formula & space group & case & functional & remark & result & expt. \\
\hline
2H delafossite CuInO₂ & - & - & r²SCAN+rVV10 & doubtful: it includes the strain energy of another functional's geometry & formation enthalpy -1.4 eV per atom & - \\
TiZrSe2Te2 & - & sheet, on the lattice of HfZrSe2Te2 & DFT (PBEsol) & - & electron work function 5.2 eV & - \\
α-alane (AlH₃) & - & - & DFT (PBE) & - & cell parameter along the c axis 11.85 Å; density ρ 1.445 g/cc; ⟨d_NN⟩ 1.725 Å; shortest Al–X distance (X in the first shell) 1.725 Å; distance from Al to its farthest first-shell neighbor 1.725 Å & a = 4.449, c = 11.804 Å (α), density = 1.48 g/cm³ \\
C₃Si & Imm2, #44 & +3% uniaxial strain along [100], other dimensions held & HSE06@PBE & - & calculated electronic band gap 1.8 eV & - \\
GeHfO₄ & Pnc2, #30 & - & SevenNet-0 (machine-learned potential) & - & atomic volume 11 Å3/atom & GeHfO4 (I41/a): volume = 10.34 Å³/atom (diffraction) \\
In₄SSeTe₂ & - & two-dimensional (2D) nanosheet, -1.5% uniaxial strain along a shortest lattice vector & HSE06@PBE & doubtful & IP 5.6 eV & - \\
SrHfS3 & P4mm & - & DFT (PBEsol) & - & effective mass of electrons 0.23 mₑ & - \\
Te₄TiV & - & two-dimensional (2D) nanosheet & hybrid DFT (HSE06) & - & maximum local spin moment 1.787 Bohr magnetons & - \\
Ir₃O₈W & Cmmm, #65 & - & MACE-MPA-0 (machine-learned potential) & without LO-TO splitting & highest phonon wavenumber at q = 0 (without LO–TO splitting) 645 cm⁻¹ & - \\
InN₂Sc & C2/m, #12 & -0.8% biaxial strain in the (001) plane & DFT (PBEsol) & - & atomic volume 12 Å3/atom & - \\
Ge₂HfO₈V & C222, #21 & - & DFT (PBE) & - & maximum local spin moment 0.961 Bohr magnetons & - \\
2H-AlN & - & - & DFT (PBE) & doubtful: it includes the strain energy of another functional's geometry & relative energy vs. the P-6m2 polymorph -456.3 meV atom⁻¹ & - \\
LaRuSi & P4/nmm, #129 & -3% biaxial strain in the (001) plane & DFT (PBEsol) & without LO-TO splitting & highest phonon wavenumber at q = 0 (without LO–TO splitting) 385 cm⁻¹ & - \\
In & P63/mmc & started as P63/mmc & PW91 & doubtful: it includes the strain energy of another functional's geometry & energy relative to bcc -6.72 meV atom⁻¹ & - \\
Pb₅SSe₄ & Immm, #71 & +3.6% uniaxial strain along [001] & DFT (PBE) & - & calculated minimum vertical band gap 0.422 eV & - \\
rutile-type O₂Zr & - & - & rSCAN & - & atomic volume 13 Å3/atom & O2Zr (P21/c): volume = 11.70 Å³/atom (diffraction) \\